DFT results

According to PBE+D3, ordered Sn₀.₅Si₀.₅O₂ in C222₁ (remark: doubtful: it includes the strain energy of another functional's geometry) has a formation energy of -1.94 eV per atom.
At the PBE+D3(BJ) level, α-quartz germanium dioxide (remark: doubtful: it includes the strain energy of another functional's geometry) shows a formation energy of -1.65 eV per atom. As measured, it has a formation enthalpy of -550 kJ/mol (298 K, thermochemical tables).